Calculated properties

HSEsol gives a (010) slab of Cd2P3I (C2/c) (4.6 Å film) a calculated min. direct gap of 0.983 eV. In experiments on bulk Cd2P3I (Cc), the band gap is 1.83 eV.
HSEsol predicts that the (100) surface of NaAcPb2S4 (I4/mmm) (8.9 Å film) has a calculated min. direct gap of 1.697 eV.
DFT-PBEsol predicts that a (11-20) thin film of KCuTe (about 11 Å thick (on the ordered crystal's own axes), with Cs for the outermost K) has a calculated min. direct gap of 1.342 eV.
PBEsol+D3(BJ) gives a (0001) slab of low quartz (SiO2) (9.1 Å film) a calculated min. direct gap of 3.896 eV. As measured, bulk SiO2 (P42/mnm) has an optical gap of 8.75 eV (single crystal, 290 K, optical absorption threshold).
GW (G0W0 from r²SCAN) predicts that the (010) surface of SrO2 (Immm) (10.9 Å film) has a calculated min. direct gap of 4.598 eV.
HISS gives a (001) slab of Ag2S (P212121) (10.6 Å film) a calculated min. direct gap of 1.238 eV. In the lab, bulk Ag2S (P21/c) shows a band gap of 1.0 eV (diffuse reflectance spectroscopy).
HSEsol gives a (100) slab of Pb3SSe2 (P21/m) (14.8 Å film) a calculated min. direct gap of 1.155 eV.
rVV10 predicts that AuI (C2/m) has a calculated min. direct gap of 1.414 eV.